Computed values

DFT-PBEsol predicts that tetragonal GaNi₅P (P4/mmm, tetragonal) ((100) biaxial strain, ε_∥ = +1.6%, ε_⊥ = 0) has a density of states within about 0.2 eV of the Fermi level of 0.192 states/eV per atom, an energy relative to the unstrained cell of 8.066 meV/atom and a mean in-plane stress, positive in tension of 6.917 GPa.
DFT (LDA) predicts that MoP2 (C2/m) (-1.2% uniaxial strain along [001]) has a density of states within about 0.2 eV of the Fermi level of 0.238 states/eV per atom, an energy relative to the unstrained cell of 2.255 meV/atom and a uniaxial stress, positive in tension of -3.954 GPa.
optB88-vdW predicts that ScHfAu4Si2 (Amm2) (-2.4% biaxial strain in the (001) plane) has a density of states within about 0.2 eV of the Fermi level of 0.279 states/eV per atom.
GAM gives cubic Co₄N (Pm3̄m, cubic) (biaxial ε_∥ = +1.5%, (001) plane) a density of states within about 0.2 eV of the Fermi level of 1.335 states/eV per atom, a spin polarisation near the Fermi level of -87.98 %, a largest spin moment on one atom of 2.028 μB, an energy relative to the unstrained cell of 5.279 meV/atom and a mean in-plane stress, positive in tension of 5.477 GPa. When Co4N (Pm-3m) is measured, the ordered moment is 1.43 μB (film, for Co, 300 K, XMCD).
r2SCAN+D3(BJ) gives monoclinic SnTiSSe₃ (Cm, monoclinic) (biaxial ε_∥ = +2%, (100) plane) a density of states within about 0.2 eV of the Fermi level of 0.226 states/eV per atom, an energy relative to the unstrained cell of 5.371 meV/atom and a mean in-plane stress, positive in tension of 1.961 GPa.
optB88-vdW predicts that trigonal Bi₂Pb₇ (P3̄1m, trigonal) ((0001) biaxial strain, ε_∥ = -2.4%, ε_⊥ = 0) (remark: doubtful: the k-mesh, or the interpolation on it, may be too coarse) has a density of states within about 0.2 eV of the Fermi level of 0.628 states/eV per atom.
DFT-PBEsol gives hexagonal NbS (P6̄m2, hexagonal) a density of states within about 0.2 eV of the Fermi level of 0.596 states/eV per atom and a mean Fermi velocity of 5.853 10⁵ m/s.
DFT-PBEsol predicts that PtPdSi2 (P4/mmm) has a density of states within about 0.2 eV of the Fermi level of 0.359 states/eV per atom, a mean Fermi velocity of 8.659 10⁵ m/s and an energy relative to the Fm-3m structure of 22.64 meV/atom.
DFT-PBEsol gives orthorhombic Mo₅NbTi (Fmm2, orthorhombic) a density of states within about 0.2 eV of the Fermi level of 0.818 states/eV per atom.
DFT (LDA) gives Pd3InSn2 (P6/mmm) (on the lattice of Ni3InSn2) a density of states within about 0.2 eV of the Fermi level of 0.267 states/eV per atom.
HISS gives hexagonal Zn₂Pu (P6/mmm, hexagonal) a density of states within about 0.2 eV of the Fermi level of 0.290 states/eV per atom, a spin polarisation near the Fermi level of 4.27 % and a largest spin moment on one atom of 4.974 μB.
DFT-HSE06 gives monoclinic Cu₇Pd₃ (C2/m, monoclinic) (uniaxial [001] strain of -1.2%) a density of states within about 0.2 eV of the Fermi level of 0.202 states/eV per atom, an energy relative to the unstrained cell of 1.103 meV/atom and a uniaxial stress, positive in tension of -2.252 GPa.
DFT-r2SCAN predicts that orthorhombic FeCr₃ (Cmcm, orthorhombic) (biaxial ε_∥ = -1.6%, (001) plane) (remark: doubtful: the cells may be in different spin or electronic states, so their differences needn't come from the stated change) has a density of states within about 0.2 eV of the Fermi level of 0.851 states/eV per atom.
optB88-vdW gives trigonal AlZnNi₄Ti₂ (P3̄m1, trigonal) (in the Hf₂Ni₄ZnAl lattice) a density of states within about 0.2 eV of the Fermi level of 0.862 states/eV per atom.
DFT-HSE06 gives Zr4BN3 (Pm-3m) (at 4 GPa) a density of states within about 0.2 eV of the Fermi level of 0.269 states/eV per atom.
N12 predicts that orthorhombic InCr₂MoB₄ (Pmmm, orthorhombic) has a density of states within about 0.2 eV of the Fermi level of 0.556 states/eV per atom.